{"compound": "LaLuO3", "space_group": "P3m1", "method": "DFT-PBEsol", "volume [Å³/atom]": 14.1}
{"compound": "V2TaTiC4", "space_group": "P2/c", "system": "-0.75% biaxial strain in the (100) plane", "method": "DFT (r2SCAN)", "volume [Å³/atom]": 9.7}
{"compound": "cubic perovskite BaZrO3", "system": "uniaxial [110] strain of -1.6%", "method": "vdW-DF-cx", "calculated smallest direct gap [eV]": 3.204, "experiment": "unstrained BaZrO3 (cubic perovskite, Pm-3m): smallest direct gap 5.3 eV (Γ-Γ)"}
{"compound": "TaNb", "space_group": "P4/nmm", "method": "DFT-PBE", "volume [Å³/atom]": 18.2}
{"compound": "Ca5OSe4", "space_group": "I4/mmm", "method": "PBE+D3", "hole mass (harmonic mean over directions) [m_e]": 0.444}
{"compound": "RePdAgIn", "space_group": "F-43m", "method": "MACE-MPA-0 (machine-learned potential)", "remark": "doubtful: the cell is unstable against strain in DFT", "elastic constant C11 [GPa]": 129.5, "elastic constant C12 [GPa]": 150.9, "elastic constant C44 [GPa]": 77.74}
{"compound": "ZrVTe8", "space_group": "P422", "system": "+1% strain along [110], no Poisson relaxation", "method": "DFT-PBEsol", "net moment [μB/atom]": 0.07}
{"compound": "TiOCl", "space_group": "Pmmn", "system": "-1.5% biaxial strain in the (001) plane", "method": "rVV10", "remark": "doubtful", "energy relative to the unstrained cell [meV/atom]": 4.285}
{"compound": "PdAuSn8", "space_group": "C222", "method": "DFT (r2SCAN)", "energy of formation [eV/atom]": -0.06}
{"compound": "Zn2HfSnO6", "space_group": "R3", "system": "(11-20) in-plane biaxial strain of +1.6%, no out-of-plane cell relaxation", "method": "DFT-PBEsol", "mean distance to the nearest neighbour [Å]": 2.005, "shortest distance from Zn to its first shell of neighbours [Å]": 1.973, "longest distance from Zn to its first shell of neighbours [Å]": 2.016}
{"compound": "Pb2ZrTiO6", "space_group": "Cm", "method": "BLYP", "remark": "doubtful", "mean electron mass [m_e]": 0.61}
{"compound": "As2STe2", "space_group": "R3m", "method": "PET-OMAD-S+D3(BJ) (machine-learned potential)", "elastic constant C44 [GPa]": 44.64, "Poisson's ratio (Hill average)": 0.336}
{"compound": "TaNb4N5", "space_group": "R-3m", "method": "SevenNet-0 (machine-learned potential)", "remark": "without LO-TO splitting", "top optical phonon [cm-1]": 601}
{"compound": "Si8C7Ge", "space_group": "P3m1", "method": "DFT (r2SCAN)", "density of states within about 0.4 eV of the Fermi level [states/eV per atom]": 0.104}
{"compound": "NbWS2Se2", "space_group": "P3m1", "system": "(0001) in-plane biaxial strain of -2.4%", "method": "MS2", "density of states within about 0.2 eV of the Fermi level [states/eV per atom]": 0.443}
{"compound": "YReRu2Si2", "space_group": "Cmmm", "method": "WC", "density of states within about 0.2 eV of the Fermi level [states/eV per atom]": 0.823}
{"compound": "Ni8Ge3Si", "space_group": "Imm2", "system": "P = 6 GPa", "method": "DFT-PBEsol", "volume [Å³/atom]": 10.9}
{"compound": "AuCuSn2", "space_group": "Pnnm", "system": "uniaxial [010] strain of -2%", "method": "RPBE", "density of states within about 0.2 eV of the Fermi level [states/eV per atom]": 0.311}
{"compound": "Sc2GaN3", "space_group": "P-3m1", "system": "uniaxial [11-20] strain of -1.6%", "method": "PET-MAD-S 1.6 (machine-learned potential)", "volume [Å³/atom]": 10.6}
{"compound": "TaSbO5", "space_group": "I4mm", "system": "P = 9 GPa", "method": "DFT-PBEsol", "volume [Å³/atom]": 17.3}
{"compound": "vacancy-ordered double perovskite Cs2PtCl6", "system": "+1% strain along [111], no Poisson relaxation", "method": "HSE06@PBE", "calculated band gap [eV]": 3.43, "experiment": "unstrained Cs2PtCl6 (Fm-3m): optical gap 2.16 eV (powder)"}
{"compound": "Cd2SnGeO6", "space_group": "R3", "system": "P = 12 GPa", "method": "B3LYP", "calculated band gap [eV]": 3.22}
{"compound": "CuPt-ordered GaAlAs2", "system": "uniaxial [0001] strain of +3%", "method": "GFN1-xTB (tight binding)", "volume [Å³/atom]": 23.2}
{"compound": "melilite-type Ba2CdGe2O7", "method": "PBE0@PBE", "calculated smallest direct gap [eV]": 5.493}
{"compound": "MnAuAl4", "space_group": "I422", "method": "MACE-MPA-0 (machine-learned potential)", "volume [Å³/atom]": 16.2}
{"compound": "SnO", "system": "two-dimensional crystal, +0.5% uniaxial strain along the shortest lattice vector", "method": "SevenNet-l3i5 (machine-learned potential)", "energy relative to the unstrained cell [meV/atom]": 0.017, "uniaxial stress, positive in tension [N/m]": 0.030}
{"compound": "Cd5S2Se2Te", "space_group": "I-4m2", "system": "uniaxial [001] strain of -1.5%", "method": "Stillinger-Weber (force field)", "energy relative to the unstrained cell [meV/atom]": 1.267, "uniaxial stress, positive in tension [GPa]": -0.970}
{"compound": "HfSi5C6", "space_group": "P3m1", "method": "HSE06@PBE", "calculated smallest direct gap [eV]": 2.080}
{"compound": "inverse spinel MgIn2O4", "space_group": "Imma", "method": "DFT-PBEsol", "calculated smallest direct gap [eV]": 1.368}
{"compound": "Zn2SnGeO6", "space_group": "R3", "method": "rigid-ion Morse (force field)", "volume [Å³/atom]": 10.4}
{"compound": "K2SeBr6", "space_group": "Fm-3m", "method": "GLLB-SC", "mean electron mass [m_e]": 0.40}
{"compound": "Co3PdGeSi3", "space_group": "R3", "system": "uniaxial [0001] strain of -1.2%", "method": "MACE-MPA-0 (machine-learned potential)", "volume [Å³/atom]": 11.9}